Simulation summary

Compound & Symmetry & Case & Method & Remark & Result & measured \\
\hline
Hg₂Mg₃ZnS₄Se₂ & Pm & - & HSE & - & calculated band gap 1.4 eV & - \\
La₆AsP₃Se₂ & C2 & - & r²SCAN & - & E_form -2.0 eV atom⁻¹ & - \\
ZrTiTe₄ & P2/m & under uniaxial strain of -3% in the [001] direction & HSE06+D3(BJ) & without LO-TO splitting & highest phonon wavenumber at q = 0 (without LO–TO splitting) 287 1/cm & - \\
BaInGa₃ & I4̄m2 & (001) in-plane biaxial strain of +1% & GGA-PBEsol & - & DOS within ~0.2 eV of EF 0.263 states/eV per atom; strain energy per atom 0.954 meV per atom; half-trace of the in-plane stress tensor (compression negative) 0.686 GPa & - \\
Al2GaP3Ge3S3 & P31m & - & PET-OMat-S+D3(BJ) (machine-learned potential) & - & E_form -0.4 eV atom⁻¹ & - \\
RaAs₂O₆ & P3̄1m & - & r²SCAN & - & harmonic mean of the directional hole effective masses 2.235 m₀ & - \\
Hg₃ZnSTe₃ & R3m & (112̄0) in-plane biaxial strain of +2.4% & HSE & - & atomic volume 32 Å^3/atom & - \\
TiMoCu & P4/nmm & - & EAM (force field) & - & G_VRH 66.98 GPa; polycrystalline Young's modulus (Hill) 173.4 GPa; elastic constant C11 213.3 GPa; elastic constant C12 112.6 GPa; elastic constant C13 107.9 GPa; elastic constant C33 185.3 GPa & - \\
Ba₄SbICl₄ & Cm & +1.5% axial strain along [010] at fixed cross-section & TPSSh & - & calculated band gap 2.4 eV & - \\
Hf₃W₂ & R3̄m & keeping the Ta₃W₂ lattice & r²SCAN & - & nearest-neighbor distance averaged over all atoms 2.676 angstrom; mean distance d_avg of the 14 nearest atoms from the Hf site 2.997 angstrom & - \\
Ca₂HgNSb & P4/mmm & - & r²SCAN & - & atomic volume 22 Å^3/atom & - \\
BaSrSn₂S₄ & P2/m & - & WC & - & atomic volume 27 Å^3/atom & - \\
B₂AsN & P4̄m2 & (001) in-plane biaxial strain of +1% & r²SCAN & without LO-TO splitting & highest phonon wavenumber at q = 0 (without LO–TO splitting) 855 1/cm & - \\
VRuPdAu & Pmmm & - & WC & doubtful & calculated band gap 0.0 eV & - \\
Ba₄Se₃Te & I4/mmm & +1% axial strain along [110] at fixed cross-section & GGA-PBEsol & without LO-TO splitting & highest phonon wavenumber at q = 0 (without LO–TO splitting) 130 1/cm & - \\
InGa₃N₄ & P4̄m2 & under uniaxial strain of +2.25% in the [100] direction & r²SCAN & - & calculated band gap 1.1 eV & InGa3N4 (alloy, P63mc): band gap = 2.55 eV (film, 105 nm, 295 K, optical transmission) \\